Simulation summary

- (11-20) Co3Cu2Al2 surface [R3m], 3.9 Å thick film: r²SCAN DOS within ~0.2 eV of E_F 0.479 states/eV per atom, near-E_F spin polarization -41.31 %, maximum spin magnetic moment on a single atom 2.098 μ_B
- MgCdCu3Si [P63mc]: TM (remark: doubtful) DOS within ~0.4 eV of E_F 0.228 states/eV per atom
- Pd5SnSi [P4/mmm], point defect Al_Si, substituted fraction x = 1/4: r²SCAN cell parameter a 3.991 angstrom, c lattice constant 6.919 angstrom, mean distance between the dopant and its 8 nearest neighbours 2.488 angstrom, volume change per atom 0.621 %
- Ta4Nb2TiC7 [Cm], point defect Vac_C^0 (site 7 of 7), simulation box of 42 atoms: r²SCAN DOS within ~0.4 eV of E_F 0.336 states/eV per atom
- MoFe3Ir12 [P4/mmm]: MACE-MPA-0 (machine-learned potential) (remark: not the ground state) formation energy per atom -0.11 eV/atom
- In6GaSb7 [C2/m]: r²SCAN DOS within ~0.4 eV of E_F 0.557 states/eV per atom
- ordered Ge1.5Si1.5N4 [R3], point defect Ga_Ge, substituted fraction x = 1/6: GGA-PBEsol substitutional energy 0.78 eV
- BiSeBr [P63mc], freestanding sheet, 2-layer: r2SCAN+D3(BJ) cleaving energy 0.25 J m-2
- Li2NbF6 [C2/m]: r²SCAN volume per atom 10.6 Å³ per atom [observed: Li2NbF6 (P-31m): volume = 10.95 Å³/atom (diffraction)]
- SbSe2, sheet: mBEEF EA 4.07 eV
- K2CuVS4 [Fddd], point defect As_S, substituted fraction x = 1/16: GGA-PBEsol substitutional energy 2.33 eV
- Ca3AsClBr2 [P4/mmm], neutral Cl-on-As antisite, 28-atom cell, from the pure elements: SCAN+rVV10 (remark: doubtful: it includes the strain energy of another functional's geometry) defect formation energy 1.18 eV
- Mo2SSe2Te [R3m], point defect Mo_Te^0, simulation box of 24 atoms: r²SCAN M_tot per cell 2 μ_B, maximum spin magnetic moment on a single atom 1.660 μ_B
- SrAl2Te4 [I422], neutral Al vacancy, 28-atom cell: r²SCAN mean outward relaxation of the nearest neighbours around the defect -0.228 angstrom, largest atomic shift in the host crystal 0.766 angstrom
- Ba2RhNi [R3m], point defect Vac_Ba^0 (site 1 of 2), 28-atom cell, chemical potentials of the pure elements: SevenNet-l3i5 (machine-learned potential) defect formation energy 1.69 eV
- InGeO3 [P-31m], point defect As_Ge, substituted fraction x = 1/6: HSE06 calculated largest gap near E_F 2.045 eV, calculated energy gap between occupied and unoccupied states 0.000 eV
- Tl3SeF [P21/m], (010) surface, 8.5 Å film: GGA-PBEsol VBM depth below vacuum 4.46 eV
- InSbS [Cm]: SevenNet-l3i5+D3(BJ) (machine-learned potential) G_Hill 13.41 GPa, Young's modulus (Voigt–Reuss–Hill average) 35.24 GPa, ν_VRH 0.314
- SrLa3Au4 [P4/mmm], point defect Vac_La^0 (site 1 of 3), simulation box of 32 atoms: r²SCAN mean outward relaxation of the nearest neighbours around the defect 0.236 angstrom, largest atomic shift in the host crystal 0.300 angstrom
- (100) ordered Cd0.8Zn0.2Te surface [I-4], 10.1 Å thick film: HSE06 calculated direct gap E_g,dir 1.835 eV [observed: Cd0.8Zn0.2Te (alloy, F-43m): optical gap = 1.57 eV (300 K, transmission cut-on energy, optical transmission)]
- Ge2SbSe3 [P21/m]: HSE06 DOS within ~0.4 eV of E_F 0.179 states/eV per atom
- Mg2CdZn2Te5 [I-4m2]: PET-OMAD-S (machine-learned potential) formation energy per atom -0.56 eV/atom
- ZrNb3V8 [P3m1], point defect Nb_V^0 (site 1 of 4), simulation box of 36 atoms: r2SCAN+D3(BJ) DOS within ~0.4 eV of E_F 1.086 states/eV per atom
- Pd12In3Sn [P4/mmm], point defect Pb_In (site 1 of 2), substituted fraction x = 1/6: r²SCAN DOS within ~0.4 eV of E_F 0.648 states/eV per atom
- Co4PdNi [P3m1], (11-20) surface, 7.6 Å film: SOGGA DOS within ~0.2 eV of E_F 1.093 states/eV per atom, near-E_F spin polarization -73.86 %, maximum spin magnetic moment on a single atom 1.948 μ_B
- MgCd2S3, (10-10)-oriented film, ~10 Å slab cut parallel to {211} of the cubic parent structure, with Mn occupying the outermost Cd sites: GGA-PBEsol avg. NN distance r_NN 2.425 angstrom, separation of the outermost nuclei along the surface normal 8.541 angstrom, first-neighbor distance from a substitutional site to the film's host atoms 2.253 angstrom
- Ag8CuIn5 [P3m1]: TASK DOS within ~0.4 eV of E_F 0.284 states/eV per atom
- Mg4Ag3In [P4/mmm], Ga substituting for In, 1 in 4: GGA-PBEsol DOS within ~0.4 eV of E_F 0.274 states/eV per atom
- Sc4PS4 [I4/m], point defect Vac_Sc^0, simulation box of 36 atoms: HSE06 DOS within ~0.4 eV of E_F 0.133 states/eV per atom
- auricupride (AuCu3): HISS calculated VBM–CBM gap 0.00 eV [observed: band gap = 0 eV (a metal, no gap)]
- AgCu2PS4 [Pmn21], point defect Co_Ag, substituted fraction x = 1/4: r2SCAN+rVV10 (remark: doubtful: it includes the strain energy of another functional's geometry) substitutional energy 0.22 eV
- Cd3Zn4S7 [Cm], point defect Vac_Cd^0 (site 1 of 3), simulation box of 28 atoms: r²SCAN mean outward relaxation of the nearest neighbours around the defect -0.146 angstrom, largest atomic shift in the host crystal 0.198 angstrom